First-principles data

With PET-OMAD-S (machine-learned potential), we obtain for WO3 (space group Cmcm) a volume per atom of 14.0 Å³/atom. In experiments on WO3 (P21/c), the volume is 13.24 Å³/atom (diffraction).

Calculations on trigonal Ge₂Sc₂Se₅ (space group P3̄m1) with rev-vdW-DF2 yield a volume per atom of 23.5 Å³/atom.

With PET-OMAD-S+D3(BJ) (machine-learned potential), we obtain for kesterite Cu2ZnSnSe4 (space group I-4) a volume per atom of 21.9 Å³/atom. Experiment gives Cu2ZnSnSe4 (I-42m) a volume of 22.93 Å³/atom (diffraction).

With GGA-PBE, we obtain for orthorhombic Zr₂TiWSi₈ (space group C222) a volume per atom of 15.2 Å³/atom.

Calculations on LuVSe4 (space group I41/amd) with SevenNet-0 (machine-learned potential) yield a volume per atom of 27.2 Å³/atom.

Calculations on tetragonal PbCaTi₂O₆ (space group I4̄2m) with AM05 yield a volume per atom of 11.6 Å³/atom.

With GGA-PBEsol, we obtain for tetragonal Hf₂NbCN₂ (space group I4mm) a volume per atom of 11.3 Å³/atom.

With GGA-PBE, we obtain for Fe2NiGaN (space group P4/mmm) a volume per atom of 10.9 Å³/atom.

Calculations on copper with PET-MAD-S 1.6 (machine-learned potential) yield a volume per atom of 11.5 Å³/atom. In the lab, Cu (Fm-3m) shows a volume of 11.81 Å³/atom (diffraction).

Calculations on monoclinic Li₂TaNbO₆ (space group C2) with GGA-PBEsol yield a volume per atom of 11.9 Å³/atom.

With PBE+D3(BJ), we obtain for cubic In₄Sb₃As (space group P4̄3m) a volume per atom of 33.7 Å³/atom.

Calculations on rhombohedral TiBiRu₂O₆ (space group R3) with WC (remark: doubtful) yield a volume per atom of 11.7 Å³/atom.